Computed values

Crystal  Symmetry  System  Functional  Remark  Result  experiment
orthorhombic Mn2GaO2(BO3)  Pbam, orthorhombic  -  r²SCAN+U  -  volume per atom 10.2 Å³ per atom  -
rhombohedral Fe3CoGa  R-3m, rhombohedral  -  r²SCAN  -  enthalpy of formation -0.14 eV per atom  -
CdIn4Sb4S  Imm2  (152) surface  r²SCAN  -  surface energy γ 0.42 J m-2  -
orthorhombic TaFeB3  Cmcm, orthorhombic  -  r²SCAN  -  magnetization M 0.00 μ_B/atom  -
tetragonal La2InGe2  P4/mbm, tetragonal  -  r²SCAN  -  magnetization M 0.00 μ_B/atom  -
rhombohedral indium gallium zinc oxide (ZnInGaO4)  R3m, rhombohedral  -  r²SCAN  -  shear modulus G 64 GPa; Young's modulus of elasticity 171 GPa  -
Y2FeCo2  Cmce  -  r²SCAN  -  largest site-resolved magnetic moment 2.55 μ_B; volume magnetization μ_0M 0.00 T; abs((N_↑ − N_↓)/(N_↑ + N_↓)) at E_F 0.00 %; energy gain of the FM state over the most stable alternative spin configuration -30 meV per magnetic atom  -
orthorhombic calcium pyroantimonate (Ca2Sb2O7)  Imma, orthorhombic  -  HSE06  -  computed band gap 3.78 eV  band gap = 4.5 eV (orthorhombic, powder, UV-vis diffuse reflectance)
tetragonal Mn6NiPdN2  P4/mmm, tetragonal  -  r²SCAN  -  largest site-resolved magnetic moment 3.23 μ_B; volume magnetization μ_0M 0.03 T; abs((N_↑ − N_↓)/(N_↑ + N_↓)) at E_F 2 %; energy gain of the FM state over the most stable alternative spin configuration -64 meV per magnetic atom  -
tetragonal HfNi4P2  P42/mnm, tetragonal  -  r²SCAN  -  volume per atom 11.9 Å³ per atom  -
trigonal Hf2(CN2)N2  P-3m1, trigonal  -  HSE06  -  computed minimum direct band gap 3.87 eV; computed band-gap energy (incl. SOC) 3.54 eV  -
trigonal Zn4MnS5 (10-11)  P3m1, trigonal  -  r²SCAN  may be polar  surface energy γ 0.63 J m-2  -
orthorhombic dimolybdenum carbide  -  -  r²SCAN  -  computed band gap 0.00 eV  band gap = 0 eV (alpha-Mo2C, orthorhombic, a metal, no gap)
CaBe2Ge2-type SrPd2Sb2  -  -  r²SCAN  -  magnetization M 0.00 μ_B/atom  -
cubic thorium (Th)  Fm-3m, cubic  no spin  r²SCAN  -  volume per atom 32.0 Å³ per atom  Th (Fm-3m): volume = 32.86 Å³/atom (diffraction)
orthorhombic bismuth chromite  -  -  r²SCAN+U  -  largest site-resolved magnetic moment 2.41 μ_B; volume magnetization μ_0M 0.00 T; energy gain of the FM state over the most stable alternative spin configuration -30 meV per magnetic atom  BiCrO3 (C2/c): saturation moment per atom = 0.01 μB (in a saturating field, approximate weak net moment of antiferromagnet, below 120 K); BiCrO3 (monoclinic distorted perovskite, C2/c): ordered moment = 2.55 μB (powder, for Cr, neutron diffraction)
orthorhombic perovskite bismuth indate  Pna21, orthorhombic  gap: HSE06, wavelength: 589, thickness: 500  r²SCAN with spin-orbit coupling, by independent particles and with the shift to HSE06's gap, at long wavelengths  -  long-wavelength refractive index (IPA + SOC) 2.31; independent-particle birefringence in the long-wavelength limit including SOC 0.081  -
Rb2SiP2  Ibam  -  LAK  -  density 2.92 g/cm^3; decomposition energy ΔE_d (compound minus competing phases) -114 meV atom⁻¹  -
MnCu4In  P63mc  -  r²SCAN  -  largest site-resolved magnetic moment 4.20 μ_B; volume magnetization μ_0M 0.60 T; abs((N_↑ − N_↓)/(N_↑ + N_↓)) at E_F 33 %; energy gain of the FM state over the most stable alternative spin configuration 50 meV per magnetic atom  ordered moment = 4.5 μB (for Mn, at 22 K, by neutron diffraction)
MnPt2Al4  R-3m  (11-20) surface  r²SCAN  -  surface energy γ 1.48 J m-2  -
orthorhombic Ba4FeNbO8  Cmmm, orthorhombic  -  r²SCAN+U  -  enthalpy of formation -2.94 eV per atom  -
Ho4NiRh3  Pmmm  -  r²SCAN  4f levels left out  computed band gap 0.00 eV  -
orthorhombic lithium scandium tetrafluoride (LiScF4)  Pbcn, orthorhombic  -  r²SCAN  -  bulk modulus B_0 76 GPa  -
MgSeO4  Pnma  -  HSE06  -  computed minimum direct band gap 5.72 eV  -